DFT results

| Formula | Symmetry | System | Method | Remark | Result | experiment |
|---|---|---|---|---|---|---|
| TaNbSe3 | P2_1/m | - | r2SCAN+rVV10 | - | cell volume per atom 20.2 Å^3/atom | - |
| HfAu2 | I4/mmm | - | r2SCAN | the magnetic order is undecided | maximum local magnetic moment 0.09 Bohr magnetons; magnetization 0.04 T; Fermi-level spin polarization magnitude 27 %; energy change from FM to the most stable non-FM ordering 4 meV per magnetic atom | - |
| SrCa4O5 | C2/m | - | PBEsol, with the gap widened to HSE06's | - | optical dielectric constant ε∞ with the gap opened to match HSE06 3.4; total (electronic + ionic) dielectric constant with the gap shifted to that of HSE06 18.5 | - |
| UNiZn | P-62m | - | r2SCAN | - | magnetic moment per atom 0.00 Bohr magnetons per atom | - |
| Sc2C | P-3m1 | gap: HSE06, wavelength: 193, period: 100, width: 30, height: 150 | Meep, on r2SCAN | - | wire-grid polarisation extinction ratio for 193 nm light 25.9 dB; transmittance of the wire-grid polariser at a wavelength of 193 nm 28 % | - |
| Zn3BeTe4 | P-43m | gap: own | MPB, on r2SCAN | - | min. wavelength for anomalous dispersion (negative β2) in a waveguide 772 nm | - |
| Zr8C4O3 | C2/m | - | r2SCAN | - | r2SCAN superconducting gap anisotropy on the Fermi surface 37 %; r2SCAN superconducting coherence length in the clean limit 105 nm; λL (clean limit, r2SCAN) 74 nm; electron–phonon coupling constant times mean square phonon energy in r2SCAN 842 meV²; Allen–Dynes logarithmic average frequency 30.7 meV | - |
| La4CO3 | Cmmm | - | r2SCAN | - | middle principal plasma frequency normalised by the highest 0.97; fraction of incident solar radiation absorbed by a flat surface 51 %; luminous transmittance in daylight (200 nm film) 0.00 %; −Re(ε)/Im(ε) at a wavelength of 555 nm 0.00; reflectivity R(λ = 555 nm) 25 %; reflectance difference between polarizations at 555 nm 7 points | - |
| TlHPO3 | P2_1/c | - | r2SCAN+rVV10 | - | magnetic moment per atom 0.00 Bohr magnetons per atom | - |
| Sr2La2O5 | Cmce | - | PBEsol | - | G-modulus 48 GPa; Young's modulus (Y) 125 GPa | - |
| beta-CoGa | - | - | Meep, on r2SCAN | - | wire-grid polarisation extinction ratio for 248 nm light 44.5 dB; transmittance of the wire-grid polariser at a wavelength of 248 nm 37 % | - |
| V5C2 | C2/c | - | r2SCAN | - | bulk modulus 264 GPa | - |
| Ca3NbO6 | Cmc2_1 | - | r2SCAN, with HSE06's ε∞ | - | wavenumber of the highest vibrational mode at the Brillouin zone center with TO–LO splitting 845 1/cm | - |
| K2SnO3 | Pnma | - | HSE06 | - | calculated min. direct gap 3.99 eV | - |
| K2AuGa | R3m | - | rev-vdW-DF2 | - | cell volume per atom 38.2 Å^3/atom | - |
| Al2O3 | Pbcn | - | r2SCAN+rVV10 | - | calculated electronic band gap 6.58 eV | Al2O3 (R-3c): band gap = 8.8 eV |